Simulation summary

With PBE+U, we obtain for Gd$_{12}$Ni$_6$In (space group Im$\bar{3}$) a formation energy of -0.3 eV per atom.
Experimentally, unstrained ZnGeN2 (Pna21) has a band gap of 3.3 eV (approximate value). With B3LYP, we obtain for ZnGeN2 (space group P3m1) (+2.4% uniaxial strain along [11-20]) (remark: doubtful: the step to a band edge, which was taken from another method's bands, may not hold here) a calculated smallest direct gap of 0.546 eV.
Experiment gives unstrained BN (hexagonal, P63/mmc) a band gap of 6.4 eV (approximate). With rev-vdW-DF2, we obtain for h-BN ((0001) plane strained biaxially by -4.5%, remaining dimensions unchanged) a calculated band gap of 3.9 eV.
With PBE+D3(BJ), we obtain for LiYF$_2$I$_2$ (space group R3m) a mean electron effective mass of 2.83 electron masses.
With DFT-LDA, we obtain for full-Heusler VFe$_2$Al (biaxially strained by +2% in the (110) plane) (remark: without LO-TO splitting) a highest zone-center phonon frequency of 396 cm⁻¹.
With LDA (VWN), we obtain for PbSnO$_2$ (space group P4mm) (under uniaxial strain of +2% in the [001] direction) a hole mass (harmonic mean over directions) of 2.363 m_e.
In the lab, Zr (P6/mmm) shows a bulk modulus of 104 GPa (ultrasonic interferometry at 6.9-10.9 GPa). With MEAM (force field), we obtain for ω-Zr (space group P6/mmm) a bulk modulus of 93 GPa.
Calculations on GeS (space group R3m) (biaxially strained by -4.5% in the (0001) plane) with MACE-MPA-0 (machine-learned potential) (remark: doubtful: it relaxed to a cell whose proportions differ from the given one's by over 8%) yield a lowest optical phonon at the zone centre (negative if imaginary) of 179.1 cm⁻¹.
With PET-OMat-S (machine-learned potential), we obtain for Ga5Sc3N8 (space group P3m1) a bulk modulus of 149 GPa.
With GW (G0W0 from LDA), we obtain for antifluorite Na$_2$O ((110) plane strained biaxially by +2.4%, remaining dimensions unchanged) a calculated smallest direct gap of 3.739 eV.
Calculations on Na$_2$GeWSe$_6$ (space group R3) with DFT (PBEsol) yield a volume of 25 Å³ per atom.
With DFT (r2SCAN), we obtain for MnRhSb$_6$ (space group C2/m) a net magnetic moment of 0.3 μB per atom.
Calculations on rock-salt TiN with SCAN yield a density of states within about 0.2 eV of the Fermi level of 0.404 states/eV per atom and a mean Fermi velocity of 7.348 10⁵ m/s.
Calculations on VMn2Tl (space group Fm-3m) (on the lattice of VMn2Al) with DFT (r2SCAN) (remark: doubtful) yield a net magnetic moment of 1.1 μB per atom.
Calculations on an atomically thin sheet of SnPtSe$_2$S$_2$ (strained +3% along both in-plane axes) with MACE-MPA-0+D3(BJ) (machine-learned potential) yield an energy relative to the unstrained cell of 20.27 meV/atom and a mean in-plane stress, positive in tension of 2.623 N/m.
With DFT (r2SCAN), we obtain for W$_2$MoSi$_6$ (space group C222) (biaxially strained by -1.2% in the (100) plane) a calculated band gap of 0.0 eV.
With DFT-LDA, we obtain for Au6Cr2O8BrCl (space group P4mm) a formation energy of -0.7 eV per atom.
With WC, we obtain for TaMoCN (space group R3m) (remark: doubtful: it includes the strain energy of another functional's geometry) a formation energy of -0.6 eV per atom.
With PET-OMat-S (machine-learned potential), we obtain for ZrMo$_2$N$_3$ (space group P6$_3$22) an elastic constant C44 of 202.4 GPa.
With DFT (PBE), we obtain for Rb2CaSnBr6 (space group P4/mmm) a hole mass (harmonic mean over directions) of 0.148 m_e.
With DFT (PBEsol), we obtain for wurtzite AlSb (biaxially strained by -1.2% in the (11$\bar{2}$0) plane) an energy relative to the unstrained cell of 2.886 meV/atom and a mean in-plane stress, positive in tension of -1.305 GPa.
Calculations on Ta$_3$NbO$_{10}$ (space group Pm) (under uniaxial strain of +1% in the [001] direction) with PET-OMat-S (machine-learned potential) yield a volume of 14 Å³ per atom.
Calculations on TaGeSi (space group Fdd2) with DFT (PBEsol) yield a formation energy of -0.4 eV per atom.
With DFT (PBE), we obtain for Ag$_2$CuSn (space group P3m1) a lattice constant a of 3.094 Å, a lattice constant c of 9.031 Å, a density of 8.825 g/cm³, a mean distance to the nearest neighbour of 2.783 Å, a shortest distance from Cu to its first shell of neighbours of 2.708 Å and a longest distance from Cu to its first shell of neighbours of 3.094 Å.
Calculations on monoclinic ordered CdSe0.25S0.25Te0.5 (space group P2/m, #10) with DFT (r2SCAN) yield a density of states at the Fermi level of 0.223 states/eV per atom.
Calculations on RuPtAgAl (space group F$\bar{4}$3m) with PET-OMat-S (machine-learned potential) (remark: without LO-TO splitting) yield a highest zone-center phonon frequency of 240 cm⁻¹.
In the lab, unstrained Mg2SiO4 (Imma) shows a volume of 9.62 Å³/atom (diffraction). With PET-OMAD-S (machine-learned potential), we obtain for wadsleyite (Mg$_2$SiO$_4$) (space group Imma) (under uniaxial strain of +0.5% in the [001] direction) a volume of 10 Å³ per atom.
Calculations on MnNbAs2 (space group P-3m1) (+1% biaxial strain in the (0001) plane) with DFT-LDA yield a net magnetic moment of 0.5 μB per atom.
Calculations on ZrGeSi$_2$O$_8$ (space group Pm) with DFT (PBE) yield a mean distance from the Zr site to its 6 nearest neighbours of 2.073 Å.
Calculations on Ga$_2$Al$_2$P$_3$As (space group Cm) (under uniaxial strain of +0.5% in the [001] direction) with HSE06@PBE yield a calculated smallest direct gap of 1.940 eV.
With DFT (PBEsol), we obtain for Hf$_2$ZrTiO$_8$ (space group P$\bar{4}$2m) ((001) plane strained biaxially by +2.4%, remaining dimensions unchanged) a calculated smallest direct gap of 3.331 eV.
Calculations on 2H-WSSe (space group P63mc) (+2% biaxial strain in the (0001) plane) with r2SCAN+D3(BJ) yield a lattice constant a of 3.297 Å, a lattice constant c of 12.61 Å, a density of 8.246 g/cm³, a mean distance to the nearest neighbour of 2.464 Å, a shortest distance from Se to its first shell of neighbours of 2.538 Å and a longest distance from Se to its first shell of neighbours of 2.538 Å.